Calculated properties

* BaGeSiO5 (space group P212121): HSE06 average volume per atom 16.1 Å3/atom
* tetragonal francium cesium sulfide (FrCsS) (space group P4/nmm, No. 129): rev-vdW-DF2 calculated energy band gap 1.43 eV
* triclinic Be8Ge8BiP15 (space group P1, No. 1): r2SCANh E_f -0.28 eV per atom
* monoclinic yttrium pyrogermanate (space group C2/m, No. 12): G0W0 with spin-orbit coupling calculated energy band gap 6.79 eV
* barium tungstate-II: HSE06 calculated direct band gap 5.26 eV
* hexagonal cesium magnesium iodide (space group P6_3/mmc, No. 194): the study of doping limits (r2SCAN+rVV10, against HSE06's band edges) p-type pinning energy relative to the VBM -0.04 eV, E_CBM − E_pin for n-type doping 0.70 eV
* CuAu-I-type MnPd: r²SCAN average volume per atom 14.7 Å3/atom; vs measured: volume 14.84 Å³/atom (diffraction)
* HgBe3Te4 (space group I-42m): r2SCAN+rVV10 E_f -0.35 eV per atom
* tetragonal tin tantalum oxide (Sn5TaO8) (space group P-4b2, No. 117): r²SCAN net spin moment 0.00 Bohr magnetons per atom
* orthorhombic Cs3WAsSe3 (space group Pnma, No. 62): r²SCAN mass per unit volume 4.66 g cm⁻³, decomposition energy ΔE_d (compound minus competing phases) -27 meV/atom, cohesion energy 3.55 eV per atom
* monazite-type thorium silicate: r²SCAN net spin moment 0.00 Bohr magnetons per atom
* triclinic holmium gallium antimonide (Ho21Ga40Sb2) (space group P-1, No. 2): HSE06 (remark: 4f moments left out) net spin moment 0.00 Bohr magnetons per atom
* cubic barium copper germanide (BaCuGe) (space group P2_13, No. 198), (201) face: r2SCAN+rVV10 WF 3.10 eV
* tetragonal CuSbAs2 (space group P-4m2, No. 115), face: (0 0 1): r2SCAN+rVV10 A({001})/A_total from the Wulff construction 0.0 %
* AlNbTe2Br5 (space group C2/m), interstitial H: the study of a defect (r2SCAN+rVV10, against HSE06's band edges) defect formation energy E_f (E_F at midgap, most favorable chemical potentials) 0.87 eV
* Mo3Ir3Si (space group P63/m): r2SCAN+rVV10 net spin moment 0.00 Bohr magnetons per atom